First-principles data

| Compound | Symmetry | Case | Method | Remark | Result | expt. |
|---|---|---|---|---|---|---|
| AgTi | No. 221 | - | HSE06 | - | volume 17.7 Å³ per atom | AgTi (P4/mmm): volume = 17.17 Å³/atom (diffraction) |
| VMo2Nb3C2N4 | No. 8 | - | r2SCAN | - | ΔHf -0.69 eV per atom | - |
| Mo3GaC2 | P63/mmc | - | AM05 | - | mean density of states in a window of roughly ±0.4 eV centred on EF 0.671 states/eV per atom | - |
| Pt2Ta2Se5Te3 | No. 156 | - | rVV10 | - | volume 24.8 Å³ per atom | - |
| NiCoFe6 | No. 187 | - | EAM (force field) | without LO-TO splitting | highest-frequency Γ mode without LO–TO splitting 274 1/cm | - |
| NbInS3 | No. 11 | - | LDA | - | volume 18.9 Å³ per atom | - |
| Ru2B3 | No. 194 | at 5 GPa | r2SCAN | - | mean density of states in a window of roughly ±0.2 eV centred on EF 0.186 states/eV per atom | - |
| W4Ti5 | No. 139 | - | PBEsol+DMFT | - | largest screened d-shell local moment in the paramagnetic phase 0.200 Bohr magnetons; largest instantaneous d-shell magnetic moment 1.628 Bohr magnetons; QP mass enhancement 1.128 | - |